Simulation summary

1. TaNbO5 (Pmc21), F substituting for O (next to 1 Nb and 2 Ta), 1 in 20: DFT-LDA (remark: doubtful: it includes the strain energy of another functional's geometry) substitution energy -0.10 eV
2. beta-hafnium nitride iodide: DFT-LDA volume per atom 19.7 Å³ per atom
3. cubic BaSnO3 (Pm-3m), V substituting for Sn, 25% V: SCAN total spin magnetic moment of the cell 1 μB, maximum local spin moment 1.033 μB
4. Cd6Te3S2Se (Cm): PET-OMat-S (machine-learned potential) isotropic shear modulus μ (Hill approximation) 14.21 GPa, VRH-averaged elastic modulus E 38.22 GPa, maximum phonon frequency at Γ (simulation cell) 251.5 1/cm, ΔH_mix relative to Cd6S5Se (Cm) and Cd6Te5Se (Cm) 17.16 meV per atom
5. orthorhombic tridymite (silicon dioxide) (C2221), (110) face, 4.4 Å thick layer: DFT-LDA calculated Eg 5.38 eV [observed: bulk SiO2 (quartz, P3121): band gap 9.0 eV (approximate)]
6. 4H-Au (P63/mmc): GGA-PBE volume per atom 18.0 Å³ per atom [observed: Au (Fm-3m): volume 16.88 Å³/atom (293 K, diffraction)]
7. Cu2ZnHfS4 (I-4), substitutional Co impurity at the Cu site (site 1 of 2), 1 in every 8 substituted: GGA-PBEsol substitution energy 1.10 eV
8. antiperovskite Mn3GaC (Pm-3m): GGA-PBE total magnetic moment per atom 0.80 μB per atom [observed: saturation moment per atom 0.6622 μB (powder, in a saturating field, 4.2 K, high-field magnetisation)]
9. HfZrN2 (I41/amd), (001) surface, 4.6 Å film: rev-vdW-DF2 WF 3.06 eV
10. ordered Ga0.5Al0.5Sb (R3m), neutral Al-on-Ga antisite, relative to the pure elements, supercell of 28 atoms: GGA-PBEsol (remark: doubtful: it includes the strain energy of another functional's geometry) energy of formation -0.04 eV
11. hcp Ru (P63/mmc), (10-10) surface, 4.7 Å film: GGA-PBEsol avg. NN distance rNN 2.565 Å, distance between the top and bottom atomic planes of the slab 2.818 Å, minimum interatomic distance 2.565 Å
12. PdCoIr2Si8 (Cmmm): r2SCAN meta-GGA density of states N(E) averaged over approximately EF ± 0.4 eV 0.248 states/eV per atom